First-principles data

SnGe3S2Se2 (Pm) | GW (G0W0 from PBE) | theoretical smallest direct gap 1.337 eV
anatase TiO$_2$, -2% isotropic strain within the (001) plane | B3LYP | theoretical smallest direct gap 4.427 eV [lab value: unstrained TiO2 (anatase, I41/amd): smallest direct gap 3.98 eV (experiment quoted from earlier work)]
ScYO3 (R3c), -2.25% uniaxial strain along [0001] | WC | theoretical smallest direct gap 4.294 eV
MoWO$_6$ (P4mm, tetragonal), +1.5% isotropic strain within the (001) plane | HSE06@PBE | theoretical smallest direct gap 1.756 eV
cubic perovskite SnPbO$_3$ | rev-vdW-DF2 | theoretical smallest direct gap 1.534 eV [lab value: SnPbO3 (Fd-3m): band gap 2.8 eV (powder, UV-vis diffuse reflectance)]
AuSi2N3 (Cmc21), +2.4% biaxial strain in the (100) plane | HSE06@PBE | theoretical smallest direct gap 2.845 eV
CuAuRe2O8 (I-4) | mBJ | theoretical smallest direct gap 0.649 eV
SrPbF4 (P4/nmm), on the lattice of BaPbF4 | optB88-vdW | theoretical smallest direct gap 4.387 eV